formula; symmetry; system; functional; remark; net magnetization [μB/atom]; expt.
bcc nickel; -; -; RPBE; -; 0.58; Ni (bcc, Im-3m): saturation moment per atom = 0.52 μB (film under 3.5 nm thick on GaAs(001))
ZrVSe4; #7; -; HSE; -; 0.17; -
K2Ag3FeO4; #72; -; PBE+U; -; 0.00; -
B20 manganese monosilicide; #198; -; DFT-LDA; -; 0.34; saturation moment per atom = 0.2 μB (below Curie temperature)
Co2Pd; P4/mmm; -; WC; -; 1.42; -
CoPtNi2; Pmmm; -; GGA-PBEsol; -; 0.83; -
CoAg2Cu; #187; under biaxial strain of -0.5% in the (0001) plane; r²SCAN; -; 0.51; -
K3NiSi4; Pmmn; -; GGA-PBE; -; 0.00; -
LuMn2Si2; I4/mmm; -; WC; -; 0.71; -
Lu3CrPbO8; #63; -; r²SCAN; -; 0.08; -
RbMnTe2; #119; -; SCAN; -; 1.00; -
CrVCN; #123; -; GGA-PBEsol; doubtful; 0.25; -
Fe2Ni; #12; -; GGA-PBEsol; -; 1.78; -
MnCo2B2O6; #58; -; r²SCAN; -; 0.09; -
CuGaF4; #166; -; GGA-PBEsol; -; 0.02; -
LiCaVO4; Cmcm; -; PBE+U; -; 0.00; -
CdTiH3F3; #47; uniaxial strain ε = +1.2% along [010]; GGA-PBEsol; -; 0.05; -
CoPd; #25; spin-polarized, FM; GGA-PBEsol; -; 1.09; CoPd (alloy, Fm-3m): saturation moment per atom = 1.165 μB (magnetic induction)
SrCaRu2O6; #44; uniaxial strain ε = +1.5% along [100]; vdW-DF-C09; -; 0.35; -
MnFe2NiB2; #42; shear strain of +5.4% between the [100] and [010] directions; GGA-PBEsol; -; 0.91; -
NaMnMo2O8; C2/c; -; r²SCAN; -; 0.33; -
CdMn3Se4; #156; -; GGA-PBE; -; 1.88; -
Ba4CrW2O12; R-3m; -; r²SCAN; -; 0.10; -
Ti5Mn2Co21; #164; -; GGA-PBE; -; 0.61; -
HfMo2TiO8; #10; uniaxial strain ε = +1% along [001]; HSE; -; 0.33; -
Li3AuNi2O4; #70; -; r²SCAN; -; 0.00; -
RbK2Ni2O4; #63; -; PBE+U; -; 0.11; -
CoPtF4; #65; -; GGA-PBE; doubtful: the run may have ended in a false, metastable or unconverged electronic or spin state; 0.17; -
ilmenite-type MnGeO3; R-3; -2% uniaxial strain along [0001]; GGA-PBE; -; 0.00; -
BaSrReSnO6; #156; in the BaSrMnSnO6 lattice; PBE+U; -; 0.29; -
MnNi3; Pm-3m; +1.6% biaxial strain in the (110) plane; LAK; -; 1.38; unstrained MnNi3 (Cu3Au type (L1_2), Pm-3m): saturation moment per atom = 1.02 μB
Ta2Mo2Co11Ni; #38; under biaxial strain of -2.25% in the (001) plane; GGA-PBE; -; 0.08; -